Simulation summary

PBE+D3(BJ) predicts that W2Mo2S7Se [P3m1] (-0.5% biaxial strain in the (0001) plane) has an electron effective mass m* of 0.54 m_0.
When BN (hexagonal (layered), P63/mmc) is measured, the smallest direct gap is 6.42 eV (film, 300 K, photocurrent excitation spectroscopy). HSE06@PBE predicts that BN [Fmm2] (+1.2% biaxial strain in the (010) plane) has a theoretical minimum direct band gap of 5.853 eV.